DFT results

Ag2HgZrTe4 (space group I-42m) | LDA (remark: doubtful: it includes the strain energy of another functional's geometry) | energy of formation -0.19 eV/atom
CaZrBi2 (space group C2/m) | OFR2 | density of states within about 0.4 eV of the Fermi level 0.306 states/eV per atom
MnTaBa2O6 (space group Fm-3m) | r2SCAN (remark: not the ground state) | energy of formation -3.01 eV/atom
SnInAsSe (space group P3m1) | PET-OMAD-S+D3(BJ) (machine-learned potential) | elastic constant C44 11.18 GPa | Poisson's ratio (Hill average) 0.328
Hg5CdSe2Te4 (space group Cm) | PBEsol | shear modulus (Hill average) 14.02 GPa | Young's modulus (Hill average) 38.07 GPa | Poisson's ratio (Hill average) 0.357 | longitudinal speed of sound in a polycrystal 2.882 km/s | transverse speed of sound in a polycrystal 1.358 km/s | elastic Debye temperature 142.6 K
MoNbSi (space group Fmmm) | PET-OMAD-S (machine-learned potential) | volume 15.0 Å³/atom
AgLuF4 (space group P4/mmm) | PBEsol | mean electron mass 0.51 m_e
Zn2AuTi (space group F-43m) | LDA | energy of formation -0.30 eV/atom
AuBa2 (space group Amm2) | MS-B86bl | density of states within about 0.2 eV of the Fermi level 0.858 states/eV per atom | mean Fermi velocity 3.427 10⁵ m/s
AgRh2Ti3 (space group P4/mmm) | MACE-MPA-0 (machine-learned potential) | lowest optical phonon at the zone centre (negative if imaginary) 71.03 cm⁻¹
fct PtCo | AM05 | volume 12.9 Å³/atom; vs observed: volume 13.34 Å³/atom (diffraction)
InAl5 (space group P4/mmm) | r2SCAN | phonon-limited resistivity at 300 K 4.2 μΩ cm
Sn5ZrN8 (space group R-3m) | r2SCAN (remark: doubtful) | hole mass (harmonic mean over directions) 1.233 m_e
titanium digermanide (TiGe2) (space group P6_222) | PBEsol | lowest optical phonon at the zone centre (negative if imaginary) 103.0 cm⁻¹
Ga3Cd3Sb3SeS2 (space group Cm) | r2SCAN | hole mass (harmonic mean over directions) 0.118 m_e | highest zone-centre vibration of the computed cell 300.1 cm⁻¹ | energy of mixing from CdGaSbSe and CdGaSbS in the R3m structure -0.168 meV/atom
HgCd2ZnS3Se (space group Pm) | HSE12s | calculated band gap 1.49 eV